Simulation summary

With r2SCAN, we obtain for the (103) surface of Y3SiH4 (P4/mmm) an electron work function of 3.14 eV.

With r2SCAN, we obtain for a (11-20)-oriented surface of nickeline (NiAs) (No. 194) (no spin) an electron work function of 4.93 eV.

With PBEsol, we obtain for a (113)-oriented surface of Nb2V4InSn (No. 123) an electron work function of 4.32 eV.

Calculations on the (10-1) surface of HgGeSe (P21/m) with r2SCAN+rVV10 yield an electron work function of 4.38 eV.

With r2SCAN, we obtain for the (10-12) surface of LiSc2S3 (P-3m1) an electron work function of 3.32 eV.

With r2SCAN+D4, we obtain for the (100) surface of Li2AgBi (Pnma) an electron work function of 3.56 eV.

Calculations on the (111) surface of Heusler Co2TiSn (Fm-3m) with r2SCAN yield an electron work function of 3.41 eV.

Calculations on a (211)-oriented surface of TiNi4P2 (No. 136) with r2SCAN yield an electron work function of 4.70 eV.

With r2SCAN, we obtain for a (110)-oriented surface of Mn2HgGa (No. 123) an electron work function of 4.31 eV.

Calculations on a (201)-oriented surface of Fe4Rh3Pd (No. 123) with r2SCAN yield an electron work function of 4.71 eV.

With PBEsol, we obtain for the (100) surface of CoNi (Pnma) an electron work function of 4.98 eV.

With PBEsol, we obtain for the (10-12) surface of Zr2Nb3Fe7 (P-3m1) an electron work function of 4.03 eV.

With PBEsol, we obtain for a (10-12)-oriented surface of Cr2GeC MAX phase an electron work function of 4.27 eV.

Calculations on a (110)-oriented surface of Zr2TaTc2C3 (No. 139) with r2SCAN yield an electron work function of 3.95 eV.

Calculations on a (100)-oriented surface of PdSe2O7 (No. 87) with r2SCAN+rVV10 yield an electron work function of 8.52 eV.

With r2SCAN, we obtain for a (001)-oriented surface of WSe2 (No. 62) an electron work function of 5.23 eV. Experimentally, WSe2 (layered hexagonal, P63/mmc) has a work function of 5.2 eV ((001) face, UPS He I secondary-electron onset).

With r2SCAN, we obtain for a (0001)-oriented surface of Nb2O3 (No. 167) an electron work function of 3.61 eV.

With r2SCAN, we obtain for a (01-16)-oriented surface of CaMg8Tc(CN2)10 (No. 164) an electron work function of 3.96 eV.

Calculations on a (110)-oriented surface of Zr3NbFe8 (No. 115) with r2SCAN+rVV10 yield an electron work function of 3.72 eV.

With r2SCAN+rVV10, we obtain for the (011) surface of AgSbSe (P-1) an electron work function of 4.97 eV.

With r2SCAN+rVV10, we obtain for the (01-13) surface of Y3Zr2N4 (P-3m1) an electron work function of 2.55 eV.

With r2SCAN, we obtain for a (0001)-oriented surface of PtGaAl (No. 166) an electron work function of 4.45 eV.

With r2SCAN, we obtain for a (10-11)-oriented surface of Ir3B (No. 167) an electron work function of 5.32 eV.

Calculations on a (10-10)-oriented surface of FeCo3Ni3B3 (No. 186) with r2SCAN yield an electron work function of 4.77 eV.